Calculated properties

DFT-r2SCAN predicts that Eu3F2In2O5 (space group I4/mmm, No. 139) has a total magnetic moment per atom of 1.74 μB/atom. DFT-PBE gives ordered Cd2MnS1.5Se1.5 (space group P3m1, No. 156) a total magnetic moment per atom of 0.83 μB/atom. vdW-DF-C09 gives ordered Sr0.5Ca0.5RuO3 (space group Imm2, No. 44) ([100] axis strained uniaxially by +1.5%) a total magnetic moment per atom of 0.35 μB/atom. WC predicts that O2SeV2 (space group I4_1md, No. 109) has a total magnetic moment per atom of 0.49 μB/atom. DFT-PBEsol gives Mn3O8Zn2 (space group C2/m, No. 12) a total magnetic moment per atom of 0.69 μB/atom. DFT-PBEsol gives Co3Fe3Si2 (space group R3m, No. 160) (-1.5% (0001) biaxial strain) a total magnetic moment per atom of 1.30 μB/atom. Measurements on unstrained Fe1.5Co1.5Si (alloy, Fm-3m) find a saturation moment per atom of 1.405 μB (1.8 K, SQUID magnetometry). DFT-r2SCAN gives MnSe (space group P6_3/mmc, No. 194) (at 4 GPa) (remark: not the ground state; doubtful: it relaxed to a cell whose proportions differ from the given one's by over 8%) a total magnetic moment per atom of 2.48 μB/atom. DFT-PBEsol gives AlCuN2Rb (space group P-4m2, No. 115) (+0.5% (001) biaxial strain) a total magnetic moment per atom of 0.12 μB/atom. DFT-r2SCAN predicts that CrFeCoSi (space group F-43m) (at 20 GPa) (remark: doubtful) has a total magnetic moment per atom of 0.75 μB/atom. Experimentally, CrFeCoSi (alloy, Fm-3m) at ambient pressure has a saturation moment per atom of 0.705 μB (saturation magnetization). DFT-PBE gives ordered CrP0.5As0.5 (space group Pmn2_1, No. 31) ([010] axis strained uniaxially by +1%) (remark: doubtful) a total magnetic moment per atom of 0.39 μB/atom. DFT-PBEsol gives CoFe3 (space group Cmmm, No. 65) ([100] axis strained uniaxially by +0.8%) a total magnetic moment per atom of 2.23 μB/atom. When unstrained Fe0.75Co0.25 (alloy, Im-3m) is measured, the saturation moment per atom is 2.45 μB (magnetization). DFT-r2SCAN predicts that NbO4V (space group I-4m2, No. 119) has a total magnetic moment per atom of 0.33 μB/atom. PBE+U predicts that CsNi2O3 (space group C2/m, No. 12) has a total magnetic moment per atom of 0.00 μB/atom. DFT-PBEsol predicts that AgCoCu4 (space group Cm, No. 8) has a total magnetic moment per atom of 0.24 μB/atom. DFT (LDA) predicts that S5SeSn2V (space group P3m1, No. 156) ([1-100] axis strained uniaxially by -0.8%) has a total magnetic moment per atom of 0.11 μB/atom. DFT-r2SCAN predicts that AuF11FeZr2 (space group C2/m, No. 12) has a total magnetic moment per atom of 0.27 μB/atom.